{"formula": "aluminum phosphate (AlPO₄)", "sg": "P2₁", "xc": "r²SCAN", "electronic dielectric constant": 2.09, "lowest zone-center optical phonon frequency [cm-1]": 45, "wavenumber of the highest vibrational mode at the Brillouin zone center with TO–LO splitting [cm-1]": 1282, "lab value": "AlPO4 (P3221): electronic permittivity 2.32 (in the basal plane, optical value quoted from Weber's handbook)"}